Computed values

BEEF-vdW predicts that Sn2Pb3S2Te3 in Cm has a cell volume per atom of 32.6 Å^3/atom.

HSE gives InMnGaF6 in P312 (+3% biaxial strain in the (0001) plane) a cell volume per atom of 17.5 Å^3/atom.

r2SCAN+D3(BJ) gives HfTiO6 in Pm a cell volume per atom of 10.7 Å^3/atom.

r2SCAN+SOC predicts that TaHfRu6 in P4/mmm has a cell volume per atom of 14.8 Å^3/atom.

SevenNet-0+D3(BJ) (machine-learned potential) predicts that Zn2SiO4 in I-42m has a cell volume per atom of 12.6 Å^3/atom. Measurements on Zn2SiO4 (R-3) find a volume of 12.42 Å³/atom (diffraction).

r²SCAN gives GeSi2N4 in Fd-3m (at 7.5 gigapascals) a cell volume per atom of 8.6 Å^3/atom.

GGA-PBEsol predicts that CaAgZn2 in R-3m has a cell volume per atom of 20.5 Å^3/atom.

GGA-PBEsol predicts that V2AlC MAX phase (uniaxial strain ∥ [1-100]: +4.5%) has a cell volume per atom of 12.0 Å^3/atom.

mBEEF gives CaSnF6 in C2/m a cell volume per atom of 19.1 Å^3/atom.

HSE12s gives Y6SbAs3Se2 in C2 a cell volume per atom of 25.1 Å^3/atom.

r2SCAN+SOC predicts that HfTiAu2 in P4mm (at 5 gigapascals) has a cell volume per atom of 17.4 Å^3/atom.

HSE gives ZnCd3S2Se2 in Cm a cell volume per atom of 25.7 Å^3/atom.